DFT results

Ga1 Si1 Te4 (I-4), Zn_Ga, 1 in 8
functional: DFT (LDA)
density of states N(E) averaged over approximately EF ± 0.4 eV: 0.619 states/eV per atom

Al1 C2 Cr1 Ti4 (P-6m2)
functional: DFT-PBEsol
ΔHf: -0.51 eV/atom

Al2 Ga4 P3 Sb3 (Pm), Zn_Ga (next to 1 P and 3 Sb), 1 in 8
functional: DFT-HSE06
calculated energy gap between occupied and unoccupied states: 0.000 eV

MnN4H8Cl2 (C2/m), C substituting for N, 1 in 12
functional: r2SCAN+rVV10
calculated widest DOS gap near the Fermi level EF: 1.119 eV
calculated energy gap between occupied and unoccupied states: 1.119 eV

InGa2AlAs4 (Pmm2), Fe substituting for Ga (site 1 of 2), 1 in 8
functional: r2SCAN+rVV10
energy of substitution: 1.64 eV

B1 Cr2 Pt6, (111) slab, about 14 Å thick (on the ordered crystal's own axes), with V for the outermost Cr
functional: PBEsol+DMFT
largest long-lived d-shell local moment in the paramagnetic state: 4.169 μB
maximum short-time (τ = 0) d-shell moment: 4.282 μB

Pt1 S2 Se2 Sn1 (C2/m), two-dimensional (2D) nanosheet, 2 layers
functional: rev-vdW-DF2
IP: 5.82 eV

Mo2 Nb3 W1, (001) slab, about 14 Å thick ({110} on the underlying cubic axes)
functional: DFT-PBEsol
cell parameter a: 4.521 angstrom
length of lattice vector b: 6.403 angstrom
mean NN distance: 2.727 angstrom
thickness d from the bottommost to the topmost atom: 11.21 angstrom

Bi1 Lu1 O4 (C2/c)
functional: BEEF-vdW
calculated widest DOS gap near the Fermi level EF: 3.169 eV
calculated energy gap between occupied and unoccupied states: 0.878 eV

Bi1 Ca1 O6 Sb1 (P312)
functional: mTASK
me*: 0.63 mₑ

CaGeO3 (calcium metagermanate) (I4/mcm)
functional: DFT-r2SCAN
volume: 10.4 Å^3/atom
measured: CaGeO3 (Pnma): volume 10.32 Å³/atom (diffraction)

Mo1 Re1 S8 V2 (Pmm2), neutral Mo_i, 24-atom cell, from the pure elements
functional: PET-OMat-S (machine-learned potential)
remark: doubtful: it includes the strain energy of another functional's geometry
E_form: 2.29 eV

Al1 C2 Mg1 V4 (P-6m2), neutral Al_V (site 1 of 2), 32-atom cell, from the pure elements
functional: DFT-HSE06
remark: doubtful: it includes the strain energy of another functional's geometry
E_form: 1.56 eV

C1 Hf2 In2 Ti4 (I4/mmm)
functional: HISS
density of states N(E) averaged over approximately EF ± 0.4 eV: 0.575 states/eV per atom

Hf4 Ni3 P8 (P-4m2)
functional: DFT-r2SCAN
ΔHf: -0.96 eV/atom

Cl6 Cs1 V1 (F-43m)
functional: GW (G0W0 from r2SCAN)
calculated lowest direct bandgap: 3.598 eV